| Crystal | Symmetry | Case | Method | Remark | Result | experiment |
|---|---|---|---|---|---|---|
| Nb3Mn5Co3Zn | P3m1 | +1.5% uniaxial strain along [0001], other dimensions held | DFT (PBEsol) | - | mean distance to the closest neighbouring atom 2.450 Å; shortest Zn nearest-neighbour distance 2.743 Å; longest Zn–X distance (X = first-shell neighbor) 2.868 Å | - |
| Rh₈Cu | I4/mmm | on the lattice of Co8Cu | r2SCAN meta-GGA | - | N(E) within ~0.2 eV of E_F 1.085 states/eV per atom | - |
| RbCuFeTe2 | I-4m2 | - | r2SCAN meta-GGA | not the ground state; doubtful: the run may have ended in a false, metastable or unconverged electronic or spin state | calculated density 5.514 g/cm^3; mean distance to the closest neighbouring atom 2.873 Å; a-axis length 4.237 Å; cell parameter along the c axis 15.43 Å; mean Fe-site bond distance (CN = 8) 2.825 Å | - |
| beta-TeO2 | Pbca | - | MACE-MPA-0+D3(BJ) (machine-learned potential) | - | average volume per atom 15.7 Å^3/atom | volume 15.36 Å³/atom (diffraction) |
| Sn2HgS3 | I4/mmm | - | r²SCAN+rVV10 | - | lowest q = 0 optical phonon frequency ν_opt (minus sign if imaginary) 32.71 1/cm | - |
| Hf₅Os₄Co | P4/mmm | +1.5% biaxial strain in the (001) plane | DFT (PBEsol) | - | average volume per atom 16.8 Å^3/atom | - |
| C₁₃H₁₀N₄Te₅ | C2 | -1.5% biaxial strain in the (010) plane | r²SCAN+D3(BJ) | - | average volume per atom 14.5 Å^3/atom | - |
| C₁₄H₁₂N₂O₄ | P1̄ | at 6 GPa | PBEsol+D3(BJ) | - | calculated minimum direct band gap 1.922 eV | - |
| Be₄Zn₂Se₅Te | P3m1 | +1% biaxial strain in the (0001) plane, other dimensions held | PBEsol0 | - | calculated minimum direct band gap 3.430 eV | - |
| AgLaO₂ | R3̄m | - | r2SCAN meta-GGA | - | calculated density 5.973 g/cm^3; mean distance to the closest neighbouring atom 2.137 Å; a-axis length 3.814 Å; cell parameter along the c axis 18.45 Å; mean La-site bond distance (CN = 6) 2.434 Å | - |
| epsilon-tungsten semicarbide | - | -2% biaxial strain in the (11-20) plane | MACE-MPA-0 (machine-learned potential) | - | average volume per atom 12.5 Å^3/atom | - |
| Sc₄Sb₂SiP | P3̄m1 | - | BEEF-vdW | - | formation energy -0.92 eV/atom | - |
| FeAsP | P2/m | - | r2SCAN meta-GGA | - | formation energy -0.25 eV/atom | - |
| Cd₂Ga₂Sn₃ | C2/c | P-1 order with 75% unlike pairs | PET-OMAD-S (machine-learned potential) | - | formation energy 0.06 eV/atom | - |
| VAu₂ | Cmcm | -4.5% uniaxial strain along [100], other dimensions held | DFT (PBEsol) | - | magnetic moment 0.00 μ_B/atom | - |
| CaAu₅Si₂ | Immm | - | DFT-LDA | doubtful: it includes the strain energy of another functional's geometry | formation energy -0.36 eV/atom | - |